Simulation summary

## Pt (platinum) in Fm-3m, No. 225
GGA-PBEsol results
volume: 15.0 Å³/atom
measured: volume = 15.09 Å³/atom (diffraction)

## TmEu2Zn4Ge4 in Immm, No. 71
PBE+U results
formation energy: -0.45 eV/atom

## ZrSiC2 in Cm, No. 8, P = 6 GPa
DFT-LDA results
remark: doubtful: the gap is so narrow that the bands may be inverted
mean electron effective mass: 1.93 m_e

## hcp Ru in P63/mmc
SCAN results
mean Fermi velocity: 7.099 10⁵ m/s

## HfTaO4 in Cmmm, No. 65
GGA-PBE results
density: 9.451 g/cm³
mean distance to the nearest neighbour: 2.062 Å
lattice constant a: 6.837 Å
lattice constant b: 6.972 Å
lattice constant c: 3.122 Å
shortest distance from Ta to another atom: 2.037 Å

## ordered ZnSe0.6Te0.4 in Imm2, No. 44
PBE+D3(BJ) results
volume: 25.1 Å³/atom

## AgZn3 in P-6m2, No. 187, +2.4% (0001) biaxial strain
GGA-PBE results
remark: doubtful
density of states within about 0.2 eV of the Fermi level: 0.241 states/eV per atom
mean Fermi velocity: 11.18 10⁵ m/s
energy relative to the unstrained cell: 5.611 meV/atom
mean in-plane stress, positive in tension: 3.076 GPa

## YScGaN3 in I4mm, No. 107
GGA-PBE results
mean electron effective mass: 0.17 m_e